{"formula": "CsBaI3", "sg": "Pnma", "case": "(100) surface, 9.1 Å film", "xc": "WC", "electron affinity (EA) [eV]": 1.68}
{"formula": "(100)-oriented HfSnO4 surface", "sg": "Cmmm", "case": "6.7 Å film", "xc": "LDA", "electron affinity (EA) [eV]": 6.18}
{"formula": "(110)-oriented 3C-silicon carbide surface", "case": "9.3 Å film, hydrogen-capped", "xc": "r²SCAN", "electron affinity (EA) [eV]": 2.86}
{"formula": "bulk Janus 3R-MoSSe", "case": "2D sheet, 3 layers", "xc": "rev-vdW-DF2", "remark": "doubtful", "electron affinity (EA) [eV]": 3.74}
{"formula": "HfSSe", "sg": "P-3m1", "case": "sheet, 3 layers", "xc": "HSE03", "remark": "doubtful", "electron affinity (EA) [eV]": 4.93}
{"formula": "(110)-oriented zircon-type lutetium phosphate surface", "case": "4.8 Å film", "xc": "r²SCAN", "electron affinity (EA) [eV]": 2.88}
{"formula": "SnSSe", "sg": "C2/m", "case": "2D sheet, 3 layers", "xc": "RPBE+D3", "electron affinity (EA) [eV]": 5.09}
{"formula": "Ge2TeSe", "sg": "R3m", "case": "(11-20) surface, 4.0 Å film", "xc": "GGA-PBEsol", "electron affinity (EA) [eV]": 4.04}
{"formula": "AlGaCl6", "sg": "C2", "case": "2D sheet, 2 layers", "xc": "PBE+D4", "electron affinity (EA) [eV]": 4.15}
{"formula": "Sb2Se3", "sg": "Pnma", "case": "sheet, 2 layers", "xc": "rSCAN", "electron affinity (EA) [eV]": 4.22, "measured": "Sb2Se3 (Pnma): electron affinity = 4.15 eV"}
{"formula": "(100)-oriented GeSiO4 surface", "sg": "Pmn21", "case": "8.3 Å film", "xc": "HSE06@PBE", "electron affinity (EA) [eV]": 5.28}
{"formula": "InGa5Te6", "sg": "Cm", "case": "2D sheet, 1 layer", "xc": "PBE+D3(BJ)", "electron affinity (EA) [eV]": 3.59}
{"formula": "(100)-oriented Y2ScInN4 surface", "sg": "I4/mmm", "case": "4.8 Å film", "xc": "PBE0", "electron affinity (EA) [eV]": 2.08}
{"formula": "HgTe", "sg": "F-43m", "case": "(110) surface, 6.9 Å film", "xc": "GGA-PBE", "electron affinity (EA) [eV]": 4.07, "measured": "HgTe (F-43m): electron affinity = 5.5 eV"}
{"formula": "antimony trisulfide", "case": "2D sheet", "xc": "SCAN", "electron affinity (EA) [eV]": 4.27}
{"formula": "BiSbBr6", "sg": "R3", "case": "2D sheet, 2 layers", "xc": "PBE+D3(BJ)", "electron affinity (EA) [eV]": 4.22}
{"formula": "(11-20)-oriented K2HCl surface", "sg": "R-3m", "case": "8.6 Å film", "xc": "GGA-PBE", "electron affinity (EA) [eV]": 1.06}
{"formula": "SnO", "sg": "Pmn21", "case": "sheet, 1 layer", "xc": "PBE+D3(BJ)", "electron affinity (EA) [eV]": 2.82, "measured": "SnO (P4/nmm): electron affinity = 3.8 eV (printed film about 4 nm thick, UPS)"}
{"formula": "(010)-oriented InGa2Al2As5 surface", "sg": "Cm", "case": "8.2 Å film", "xc": "HSE", "electron affinity (EA) [eV]": 3.79}
{"formula": "As2Se3", "sg": "C2/m", "case": "sheet, 2 layers", "xc": "PBE+D3(BJ)", "electron affinity (EA) [eV]": 4.40}
{"formula": "Hf4S3Se5", "case": "2D sheet", "xc": "GGA-PBE", "electron affinity (EA) [eV]": 5.00}
{"formula": "(010)-oriented K2Au2GeSe4 surface", "sg": "Fddd", "case": "10.5 Å film", "xc": "r²SCAN", "electron affinity (EA) [eV]": 3.59}
{"formula": "3R-MoS2", "sg": "R3m", "case": "sheet, 4 layers", "xc": "PBE+D3(BJ)", "remark": "doubtful", "electron affinity (EA) [eV]": 4.45, "measured": "MoS2 (P63/mmc): electron affinity = 4 eV"}
{"formula": "tetragonal SiS2", "sg": "I-42d", "case": "(110) surface, 13.3 Å film", "xc": "LDA", "electron affinity (EA) [eV]": 4.59}
{"formula": "(100)-oriented Mg4ZnS5 surface", "sg": "C2/m", "case": "10.6 Å film", "xc": "HSE06@PBE", "electron affinity (EA) [eV]": 3.40}
{"formula": "(0001)-oriented β-silicon nitride surface", "case": "7.3 Å film", "xc": "GGA-PBE", "electron affinity (EA) [eV]": 3.91, "measured": "Si3N4 (amorphous): electron affinity = 2.1 eV"}
{"formula": "In2PAs", "sg": "Pmn21", "case": "(100) surface, 8.6 Å film", "xc": "GGA-PBEsol", "electron affinity (EA) [eV]": 4.05}
{"formula": "Bi2Sb4Se9", "case": "2D sheet", "xc": "HSE06+D3(BJ)", "electron affinity (EA) [eV]": 4.74}
{"formula": "As2Sb2Se3Te3", "sg": "Cm", "case": "2D sheet, 1 layer", "xc": "LDA", "remark": "doubtful", "electron affinity (EA) [eV]": 4.25}
{"formula": "(10-10)-oriented wurtzite zinc oxide surface", "sg": "P63mc", "case": "8.4 Å film", "xc": "GGA-PBE", "electron affinity (EA) [eV]": 4.74, "measured": "electron affinity = 4.6 eV ((10-10) face)"}
{"formula": "(001)-oriented rocksalt thallium iodide surface", "case": "14.2 Å film", "xc": "GGA-PBE", "electron affinity (EA) [eV]": 2.87, "measured": "TlI (Cmcm): electron affinity = 3 eV"}
{"formula": "Hf2SeSTe2", "case": "sheet", "xc": "LAK", "remark": "doubtful", "electron affinity (EA) [eV]": 4.59}